CsNb3O10Sr2 in No. 123, Ta_Nb center (6-fold site), 1 in 6 by PBEsol -> calculated largest energy gap near the Fermi level 1.747 eV, calculated HOMO-LUMO energy gap ΔE_HL 1.747 eV
BiCl5Hg4S2 in No. 4, Zn_Hg center (site 2 of 4), 1 in 8 by PBEsol -> calculated largest energy gap near the Fermi level 2.479 eV, calculated HOMO-LUMO energy gap ΔE_HL 2.479 eV [experiment: undoped BiCl5Hg4S2 (P21): band gap = 2.52 eV (powder, diffuse reflectance)]
TeZn in No. 216, S_Te center, 6.25% S by HSE06 -> calculated largest energy gap near the Fermi level 2.102 eV, calculated HOMO-LUMO energy gap ΔE_HL 2.102 eV [experiment: undoped TeZn (cubic, F-43m): band gap = 2.26 eV (300 K)]
Al2Ru in No. 139, Pb_Ru center, 1 in 16 by HISS+SOC -> calculated largest energy gap near the Fermi level 0.580 eV, calculated HOMO-LUMO energy gap ΔE_HL 0.000 eV [experiment: undoped Al2Ru (Fddd): band gap = 0.3 eV (polycrystal, 95% dense, Arrhenius fit of resistivity above 500 K)]